Calculated properties

Compound	Space group	System	lab value	Method	Remark	Result
trigonal AuCuSnBi	P3m1, no. 156	-	-	GGA-PBEsol	-	volume 21.8 A^3/atom
tetragonal BaSrTi₂O₆	P4/mmm, no. 123	-	-	GGA-PBE	without LO-TO splitting	top zone-centre optical mode 683 cm⁻¹
trigonal BeZnO₂	P3m1, no. 156	+0.75% biaxial strain parallel to (0001)	-	GW (G0W0@PBE)	-	computed E_gap 4.08 eV
Sr2HfZrO6	I4/m	-	-	LDA	-	heat of formation -3.68 eV atom⁻¹
monoclinic Mg₃Al₂N₄	C2/c, no. 15	-1.5% biaxial strain parallel to (010)	-	PBE+D3(BJ)	-	computed E_gap 2.92 eV
cubic BaCd₄La	F4̄3m, no. 216	-	-	r²SCAN	doubtful: it includes the strain energy of another functional's geometry	heat of formation -0.31 eV atom⁻¹
rhombohedral ordered Sn₀.₅Ge₀.₅Te	R3̄m, no. 166	under uniaxial strain of +2% in the [112̄0] direction	-	GGA-PBEsol	-	volume 28.6 A^3/atom
trigonal CdZn₃S₂Se₂	P3m1, no. 156	-1.2% biaxial strain parallel to (0001)	-	LDA	-	computed smallest valence-to-conduction band gap at the same k-point 0.419 eV
tetragonal BaCaSn₂O₆	P4/mmm, no. 123	-0.8% biaxial strain parallel to (001)	-	MACE-MPA-0 (machine-learned potential)	-	volume 13.9 A^3/atom
tetragonal HfOS	P4̄m2, no. 115	-	-	GW (G0W0@PBEsol)	-	computed E_gap 2.84 eV
tetragonal MnFePt₂	I4̄m2, no. 119	under uniaxial strain of -1.5% in the [001] direction	-	GGA-PBE	-	mean lateral strain ε_lat 0.490 %
tetragonal YB₄	P4/mbm, no. 127	-	a = 7.09, c = 4.01 Å (tetragonal D1e), density = 4.36 g/cm³ (tetragonal, theoretical density)	r²SCAN	-	a-axis lattice constant 7.103 Å; lattice parameter c 4.019 Å; volumetric mass density 4.328 g/cm3; mean nearest-neighbour distance 1.904 Å
hexagonal Ba₂CuSe₃	P6̄, no. 174	-	-	GGA-PBE	-	volume 40.4 A^3/atom
Sr2GdReO6	Fm-3m	-	-	PBE+U	-	maximum local spin moment 6.870 Bohr magnetons
PtGe2	Pnnm	-1% biaxial strain in the (001) plane	PtGe2 (Pnnm): a = 5.779, b = 6.197, c = 2.914 Å (diffraction, on the paper's own axes)	r²SCAN	-	a-axis lattice constant 5.704 Å; lattice constant b 6.153 Å; lattice parameter c 3.025 Å; volumetric mass density 10.65 g/cm3; mean nearest-neighbour distance 2.495 Å; shortest bond length from Ge to its first coordination sphere 2.491 Å
rhombohedral CdSnP₂	R3m, no. 160	-	-	PET-OMAD-S (machine-learned potential)	without LO-TO splitting	top zone-centre optical mode 333 cm⁻¹
spinel MgAl₂S₄	-	+1% biaxial strain in (001), no Poisson relaxation	-	GGA-PBEsol	-	mean nearest-neighbour distance 2.431 Å; shortest bond length from Al to its first coordination sphere 2.432 Å; distance from Al to its farthest first-shell neighbor 2.443 Å
orthorhombic MgSn₂O₅	Cmcm, no. 63	under uniaxial strain of -1% in the [010] direction	-	GGA-PBEsol	-	electron effective mass 0.28 m0
wurtzite CdTe	-	+2% biaxial strain parallel to (112̄0)	CdTe (P63mc): band gap = 1.47 eV (film, UV-Vis absorption)	GGA-PBEsol	-	computed E_gap 0.49 eV
orthorhombic Sr₃Mn₂SbO₈	Pmm2, no. 25	-	-	PBE+U	-	magnetization M 0.50 μB per atom
zinc-blende Si₀.₅Ge₀.₅	-	-	-	LDA	-	vL (polycrystal) 6.455 km s⁻¹; aggregate shear-wave velocity VS 3.923 km s⁻¹; Debye temperature from elastic constants 470.9 K
monoclinic Ga₃AlPAs₃	Cm, no. 8	-	-	r²SCAN	doubtful: it includes the strain energy of another functional's geometry	heat of formation -0.51 eV atom⁻¹
CdSe	-	nanosheet	-	HSE03	-	ionisation energy 5.40 eV
fluorite CdF₂	-	-	band gap = 8.0 eV (cubic fluorite)	GGA-PBEsol	-	computed E_gap 2.92 eV
tetragonal CaSn₂ZnO₄	P4mm, no. 99	-	-	r²SCAN	-	electron effective mass 0.70 m0
monoclinic HfTi₃Ge₄Si₄	C2, no. 5	-	-	PET-OMat-S (machine-learned potential)	without LO-TO splitting	top zone-centre optical mode 363 cm⁻¹
pyrochlore Lu2Hf2O7	Fd-3m	-	-	MACE-MPA-0 (machine-learned potential)	-	vL (polycrystal) 5.848 km s⁻¹; aggregate shear-wave velocity VS 3.279 km s⁻¹; Debye temperature from elastic constants 465.7 K
Cs5LiS6	Amm2	-	-	SevenNet-0+D3(BJ) (machine-learned potential)	doubtful: it relaxed to a cell whose proportions differ from the given one's by over 8%	heat of formation -0.99 eV atom⁻¹
monoclinic Ga₂Al₂N₃Sb	Pm, no. 6	-	-	GGA-PBE	doubtful: it includes the strain energy of another functional's geometry	heat of formation -0.32 eV atom⁻¹
rhombohedral GeInSbS₄	R3m, no. 160	-	-	rev-vdW-DF2	-	volumetric mass density 4.593 g/cm3; mean nearest-neighbour distance 2.609 Å; a-axis lattice constant 3.844 Å; lattice parameter c 37.08 Å; average distance from the In site to its 6 nearest neighbors 2.672 Å
orthorhombic SnO₂	C222₁, no. 20	-	-	GGA-PBE	doubtful	directional harmonic mean hole mass ⟨1/mh*⟩⁻¹ 7.136 m0
Mo2Al2Cu	I4mm	-	-	GGA-PBE	-	volumetric mass density 7.001 g/cm3; mean nearest-neighbour distance 2.674 Å; a-axis lattice constant 2.713 Å; lattice parameter c 19.94 Å; average distance from the Al site to its 12 nearest neighbors 2.751 Å